Computed values

Q: What does PBEsol give for orthorhombic W2MoSi6 (space group C222) (-3% (010) biaxial strain)?
A: The E(ε) − E(0) is 42.28 meV per atom and the mean biaxial stress (tension positive) is -17.58 GPa.

Task: estimate the PET-OMat-S (machine-learned potential) result for LaPrZn6Si4 (space group P6/mmm) (-1.2% biaxial strain in the (0001) plane).
Answer: E(ε) − E(0) 2.105 meV per atom and mean biaxial stress (tension positive) -1.506 GPa

Task: estimate the GFN1-xTB (tight binding) result for monoclinic WMoS2Se2 (space group Pm).
Answer: electron effective mass m* 0.97 m_0

Q: What does GFN1-xTB (tight binding) give for orthorhombic Ga2PAs (space group Pmc21) (+2.4% [010] uniaxial strain)?
A: The E(ε) − E(0) is 3.723 meV per atom and the uniaxial stress (+ tensile, − compressive) is 2.162 GPa.

Q: What does PBE give for cubic GaAl3N4 (space group P-43m) (+1% (001) biaxial strain)?
A: The calculated density is 3.893 g/cm³, the average nearest-neighbor distance is 1.920 angstrom, the minimum first-shell coordination distance d_min of N is 1.912 angstrom, the distance from N to its farthest first-shell neighbor is 1.974 angstrom and the (001) out-of-plane strain is -1.067 %.

Task: estimate the PBEsol result for bcc Mo (under 3 GPa pressure).
Answer: V/N 15.1 Å3/atom
Experimentally, Mo (Im-3m) at ambient pressure has a volume of 15.57 Å³/atom (diffraction).

Q: What does PBE give for orthorhombic Tb2FeC4 (space group Ibam)?
A: The formation enthalpy is -0.29 eV atom⁻¹.

Task: estimate the r2SCAN result for hexagonal Rh5B4 (space group P63/mmc).
Answer: average DOS within approximately ±0.4 eV of the Fermi level 0.315 states/eV per atom

Q: What does PBEsol give for a two-dimensional crystal of CoCl2 (uniaxial Δa/a0 = +0.75%, with a the shortest lattice vector)?
A: The maximum spin magnetic moment on a single atom is 2.466 μB, the E(ε) − E(0) is 0.010 meV per atom and the in-plane uniaxial stress (+ tensile, − compressive) is 0.039 N/m.

Q: What does PBEsol give for tetragonal In6GaBN8 (space group P-42m)?
A: The lattice constant a is 4.744 angstrom, the c-axis length is 9.503 angstrom, the calculated density is 6.845 g/cm³ and the average nearest-neighbor distance is 1.935 angstrom.

Task: estimate the PBEsol result for monoclinic GaAlO3 (space group C2/m) (+0.75% biaxial strain in the (001) plane) (remark: doubtful).
Answer: mean biaxial stress (tension positive) 2.865 GPa

Task: estimate the MACE-MPA-0 (machine-learned potential) result for orthorhombic Cd2Sn2S2TeSe (space group Pmm2).
Answer: lowest zone-centre optic mode frequency (negative when imaginary) -80.23 1/cm